Computed values

When Se (space group Pm-3m) is calculated with r²SCAN, the average volume per atom is 22 A^3/atom. Experiment gives Se (P21/c) a volume of 29.81 Å³/atom (299 K, diffraction).